HSE06@PBE run on Cd3SiO5 [P4/nmm] finished: calculated direct gap Eg,dir = 2.470 eV
DFT (PBE) run on InGaNAs [R3m] finished: density = 5.728 g cm⁻³, mean nearest-neighbor separation = 2.274 Å, lattice parameter a = 3.727 Å, unit-cell parameter c = 19.77 Å, ⟨d⟩ from the N site to its 4 NNs = 2.199 Å
revTPSS run on SrIn2 [P6_3/mmc] finished: calculated band gap = 0.00 eV
DFT (PBE) run on GaAl2Sb3 [Cc] finished: ΔHf = -0.16 eV per atom
HSE06@PBE run on zinc-blende AlP [F-43m] finished: calculated band gap = 2.31 eV [observed: band gap 2.45 eV (300 K, indirect absorption edge)]
PET-OMat-S (machine-learned potential) run on tungsten phosphide [P-6m2], -1.5% biaxial strain parallel to (0001) finished: softest optical mode frequency at q = 0 (negative if unstable) = 368.6 cm^-1
DFT (r2SCAN) run on PbZr3O4F6 [Fm-3m], pressurized to 4 GPa (remark: without LO-TO splitting) finished: highest Γ-point phonon frequency = 678 cm^-1
PET-OMAD-S (machine-learned potential) run on ordered Ta0.5Nb0.5C [P-6m2] finished: B0 = 240 GPa
DFT (PBEsol) run on Hf2WMo3N6 [P3m1], at 6 GPa finished: N(E) within ~0.4 eV of EF = 0.343 states/eV per atom
rSCAN run on Hf2Ti3CN4 [R-3m] (remark: doubtful: it includes the strain energy of another functional's geometry) finished: ΔHf = -1.80 eV per atom
SevenNet-l3i5 (machine-learned potential) run on NbReS4 [P-3m1] (remark: doubtful: it includes the strain energy of another functional's geometry) finished: ΔHf = -0.63 eV per atom
DFT (PBEsol) run on Si4Ge3C [P-43m], uniaxial strain ε = -1.5% along [111] (remark: doubtful: it includes the strain energy of another functional's geometry) finished: energy difference ΔE with respect to the unstrained lattice = 0.842 meV/atom
DFT (PBEsol) run on Hg4PbSiP4 [Amm2] (remark: doubtful: the cell's symmetry or starting geometry may have kept it from a lower structure) finished: density = 8.291 g cm⁻³, mean nearest-neighbor separation = 2.471 Å, lattice parameter a = 9.517 Å, lattice constant b = 3.220 Å, unit-cell parameter c = 15.18 Å, Hg-site bond distance averaged over the first neighbor shell = 2.672 Å
DFT (PBEsol) run on Al3PAs2 [P3m1] finished: total (electronic + ionic) dielectric constant = 11.2
rev-vdW-DF2 run on PtP2SnSe6 [C2], uniaxial strain ε = +0.5% along [001] finished: cell volume per atom = 26.3 Å³ per atom
PBEsol+U run on CsCuO [I4/mmm] finished: reciprocal of the direction-averaged inverse hole effective mass = 2.266 mₑ
DFT (LDA) run on YSc3Ga2N6 [Pmm2] finished: calculated direct gap Eg,dir = 0.775 eV
DFT (PBEsol) run on CaCuP [P6_3/mmc], uniaxial strain ε = +1.5% along [0001] (remark: without LO-TO splitting) finished: highest Γ-point phonon frequency = 311 cm^-1
DFT (PBE) run on ordered In0.5Ga0.5As [C2], P-4m2 atomic arrangement finished: cell volume per atom = 26.6 Å³ per atom
PET-OMAD-S (machine-learned potential) run on HfTlAlBi2 [P-4m2], -1.6% biaxial strain parallel to (100) finished: cell volume per atom = 30.4 Å³ per atom
rev-vdW-DF2 run on SnSeTe [P6_3mc] finished: density = 6.384 g cm⁻³, mean nearest-neighbor separation = 2.953 Å, lattice parameter a = 4.028 Å, unit-cell parameter c = 12.04 Å, ⟨d⟩ from the Sn site to its 6 NNs = 2.976 Å
DFT (PBEsol) run on Pb2TiSnO6 [Pmm2] finished: cell volume per atom = 13.2 Å³ per atom
DFT (PBE) run on ordered Si0.5Ge0.5 [P3m1] finished: calculated band gap = 0.61 eV [observed: Si0.5Ge0.5 (alloy, amorphous): optical gap 1.45 eV (film, hydrogenated a-Si,Ge:H, about 50 at.% Ge, glow discharge, Tauc plot)]
LAK run on Hf2ZrC3 [Immm] finished: N(E) within ~0.2 eV of EF = 0.114 states/eV per atom